| crystal | space group | case | method | result | experimental value |
|---|---|---|---|---|---|
| In$_{3}$Al$_{2}$As$_{2}$Sb$_{3}$ | Cm | - | HSEsol | computed smallest direct gap 0.723 eV | - |
| Rh5Co | P4/mmm | - | MACE-MPA-0 (machine-learned potential) | cell volume per atom 13.8 Å3/atom | - |
| C$_{9}$H$_{8}$BrNO$_{2}$ | P$\bar{1}$ | pressurized to 6 GPa | r²SCAN+D4 | hole effective mass (harmonic mean over directions) 0.802 m₀ | - |
| HfTiSe2Te2 | P3m1 | at 1.5 GPa | r2SCAN meta-GGA | electronic density of states near the Fermi level (within about 0.2 eV) 0.266 states/eV per atom | - |
| YbFe$_{2}$Ge$_{2}$ | I4/mmm | AFM, alternating (110) planes | DFT (PBEsol) | net magnetic moment μ 0.00 μB/atom | - |
| MgCuAgI$_{4}$ | Ama2 | - | DFT (PBEsol) | cell volume per atom 33.7 Å3/atom | - |
| BaNiO2 | #152 | uud spin arrangement | mBEEF | net magnetic moment μ 0.17 μB/atom | - |
| CoPdAs | P4/nmm | - | PET-OMat-S (machine-learned potential) | cell volume per atom 14.1 Å3/atom | - |
| NaCl-type SnS | - | - | MACE-MPA-0 (machine-learned potential) | cell volume per atom 25.1 Å3/atom | volume 24.39 Å³/atom (diffraction) |
| Sn$_{2}$SeTe | - | ultrathin sheet | HSE06 hybrid DFT | computed smallest direct gap 0.923 eV | - |
| HfVSn$_{2}$S$_{8}$ | P3m1 | +0.5% biaxial strain parallel to (0001) | rev-vdW-DF2 | electronic density of states near the Fermi level (within about 0.4 eV) 0.259 states/eV per atom; DOS spin polarization near E$_{F}$ 76.78 %; maximum atom-resolved spin moment 1.187 μB; strain energy E$_{s}$ 0.495 meV/atom; average in-plane normal stress (+ tensile, − compressive) 0.711 GPa | - |
| C$_{6}$H$_{4}$BCl$_{3}$N$_{2}$Se | C2/m | pressurized to 3 GPa | HISS | electron effective mass m* 1.98 m₀ | - |
| In$_{2}$Al$_{3}$AsBi$_{4}$ | R3m | lattice fixed to that of In$_{2}$Al$_{3}$AsSb$_{4}$ | PET-MAD-S 1.6 (machine-learned potential) | shear modulus (VRH average) 22.74 GPa; Young's modulus (Voigt–Reuss–Hill average) 60.60 GPa; single-crystal elastic constant C11 95.81 GPa; single-crystal elastic constant C12 44.71 GPa; single-crystal elastic constant C13 38.97 GPa; single-crystal elastic constant C33 104.8 GPa | - |
| MgZn$_{3}$Hg$_{2}$Te$_{6}$ | C2 | +1.6% biaxial strain parallel to (001) | r2SCAN meta-GGA | computed smallest direct gap 0.951 eV | - |
| Sr$_{2}$PtH$_{4}$ | I4/mmm | - | DFT (PBEsol) | cell volume per atom 14.0 Å3/atom | - |
| Pd$_{7}$Tl | Fm$\bar{3}$m | - | GFN1-xTB (tight binding) | isotropic aggregate V$_{P}$ 3.604 km s⁻¹; polycrystalline transverse sound velocity 1.355 km s⁻¹; Θ$_{D}$ (elastic) 179.6 K | - |
| Pb$_{5}$Si$_{8}$C | R3m | - | DFT-LDA | formation energy from the elements 0.47 eV per atom | - |
| MgPb$_{3}$SnTe$_{5}$ | R3m | - | DFT (PBEsol) | cell volume per atom 31.5 Å3/atom | - |
| CoCu$_{2}$Al$_{4}$ | C2/m | - | DFT-LDA | computed electronic band gap 0.00 eV | - |
| Pb$_{6}$S$_{2}$SeTe$_{3}$ | Pmmm | +1.5% biaxial strain parallel to (001) | r²SCAN+rVV10 | cell volume per atom 31.5 Å3/atom | - |
| MoVSeTe$_{3}$ | P3m1 | - | r²SCAN+rVV10 | net magnetic moment μ 0.17 μB/atom | - |
| LaMgGa$_{4}$ | P6/mmm | - | LAK | cell volume per atom 21.2 Å3/atom | - |
| MgSnPAs | I2$_{1}$2$_{1}$2$_{1}$ | - | HSE06 hybrid DFT | electron effective mass m* 0.12 m₀ | - |
| Au2CuSn4 | C2/m | at 2 GPa | r2SCAN meta-GGA | cell volume per atom 22.0 Å3/atom | - |